First-principles data

BN, sheet by PBEsol+D3(BJ) -> calculated largest spacing between adjacent energy levels near the Fermi level 4.651 eV, calculated energy of the lowest unoccupied state relative to the highest occupied state 4.651 eV
ordered AgGa₀.₅Al₀.₅Se₂ in I4̄, point defect Cd_{Ga}, 1 of 4 replaced by PBEsol -> calculated largest spacing between adjacent energy levels near the Fermi level 0.606 eV, calculated energy of the lowest unoccupied state relative to the highest occupied state 0.000 eV
GaBP₂ in R3m, (112̄0) slab, 7.1 Å thick film by LAK -> IP 5.70 eV
Ga₃AsP₂ in P4mm by PBEsol -> density of electronic states g(E) within roughly 0.4 eV on either side of the Fermi level 0.361 states/eV per atom
Al₄Ag in R3̄m, (101̄1) slab, 10.0 Å thick film by PBEsol -> surface energy γ 1.04 J m-2
Bi₄CdCaO₁₂ in Pm by r2SCAN -> hole conductivity effective mass (directional harmonic mean) 2.221 m_0, maximum phonon frequency at Γ (simulation cell) 649.8 cm-1
WGeSi, (100) film, approximately 8 Å thick, with Pt on the outermost Ge sites by PBEsol -> work function φ 4.95 eV
defect chalcopyrite Ga₂ZnSe₄ by MACE-MPA-0 (machine-learned potential) -> average volume per atom 25.4 Å³ per atom
MnP₂SnSeS₅, sheet by LDA -> calculated bandgap energy 0.56 eV
Sb₂Te₃ in R3̄m, sheet, 2L by revPBE+D3 -> CBM effective mass 0.09 m_0
RuP in Pnma, (100) slab, 11.0 Å thick film by PBEsol -> work function φ 5.02 eV
AgCoAs₄ in P2₁/c, (010) slab, 9.0 Å thick film by PBEsol -> density of electronic states g(E) within roughly 0.2 eV on either side of the Fermi level 0.467 states/eV per atom
ordered In₀.₂Ga₀.₂Al₀.₆As in Imm2, (100) slab, 6.1 Å thick film by PBEsol+D3(BJ) -> EA 4.95 eV
ZnMg₃S₃O in Amm2 by PBEsol (remark: doubtful) -> hole conductivity effective mass (directional harmonic mean) 0.481 m_0
Bi₂Te₂Se in R3m, sheet, 1-layer slab by LDA (remark: doubtful) -> EA 4.30 eV
ordered GaTe₀.₅Se₀.₅ in P3m1 by PBE+D3(BJ) -> lattice constant a 3.938 Å, cell length c 32.43 Å
Pb₂W in P6₂22, (0001) slab, 7.6 Å thick film by PBE -> mean NN distance 2.919 Å, extent of the slab's atomic coordinates along the surface normal 5.614 Å, minimum interatomic distance 2.738 Å
CrB-type NiB by PBE -> density of electronic states g(E) within roughly 0.2 eV on either side of the Fermi level 0.283 states/eV per atom, Fermi-surface average of v_F 4.833 10⁵ m/s
TiSiO₄ in I4̄ by r2SCAN (remark: doubtful: it includes the strain energy of another functional's geometry) -> excess enthalpy over a mechanical mixture of I4̄2d SiO₂ and I4̄2d TiO₂ 12.31 meV/atom
TaHf₄C₅ in I4/m, point defect Vac_{C} (q = 0) (next to 5 Hf and 1 Ta), periodic cell with 30 atoms by PBEsol -> density of electronic states g(E) within roughly 0.4 eV on either side of the Fermi level 0.185 states/eV per atom
trirutile-type Ta₂MgO₆, (001) slab, 4.6 Å thick film by PBE0@PBE -> EA 4.61 eV
Al₂CoRu in P2₁ by LDA -> average volume per atom 12.5 Å³ per atom
FeIn2S4 in I41/amd, O substituting for S, 1 in 16 by PBEsol -> lattice constant a 7.354 Å, cell length c 10.39 Å, mean dopant–nearest-neighbour distance 1.989 Å, change in average atomic volume -2.889 %
FeB-type PtY, (010) slab, 6.7 Å thick film by PET-MAD-S 1.6 (machine-learned potential) -> surface energy γ 1.44 J m-2
ordered PdGe₀.₅Si₀.₅ in Pmn2₁ by MACE-MPA-0 (machine-learned potential) -> modulus of rigidity (Hill average) 48.90 GPa, E_VRH 129.7 GPa, Poisson's ratio (Voigt–Reuss–Hill average) 0.326, aggregate compressional wave velocity V_P 4.755 km/s, transverse elastic wave velocity in the polycrystal 2.415 km/s, Θ_D (elastic) 323.0 K
In₂NAs in R3m by PBEsol -> lattice constant a 3.861 Å, cell length c 19.78 Å, density ρ 6.216 g/cm3, mean NN distance 2.290 Å, minimum interatomic distance 2.159 Å
Cu in Fm3̄m by PBE -> lattice constant a 3.635 Å [lab value: a = 3.62 Å (fcc)]
Al₂GeSiO₇ in Cm by rigid-ion Morse (force field) -> average volume per atom 10.3 Å³ per atom
PdK₂C₂ in P3̄m1, point defect Vac_{Pd} (q = 0), 30-atom cell, chemical potentials of the pure elements by SevenNet-0+D3(BJ) (machine-learned potential) -> defect formation enthalpy ΔH_f 1.26 eV
ordered Mg₀.₅Zn₀.₅Ge₂O₅ in Amm2, point defect Vac_{Ge} (q = 0) (site 2 of 2), periodic cell with 48 atoms by r2SCAN -> total spin magnetic moment of the cell 2 Bohr magnetons, maximum atom-resolved spin moment 0.881 Bohr magnetons
ThSc3As4 in Pm-3m by PET-MAD-S 1.6 (machine-learned potential) -> modulus of rigidity (Hill average) 59.59 GPa, E_VRH 147.8 GPa, maximum phonon frequency at Γ (simulation cell) 241.9 cm-1, excess enthalpy over a mechanical mixture of Fm3̄m ThAs and Fm3̄m ScAs 87.91 meV/atom, Poisson's ratio (Voigt–Reuss–Hill average) 0.240, aggregate compressional wave velocity V_P 5.381 km/s
ordered Zr₀.₅Ti₀.₅Si in Pmn2₁, (010) slab, 13.5 Å thick film by PBE -> surface energy γ 2.41 J m-2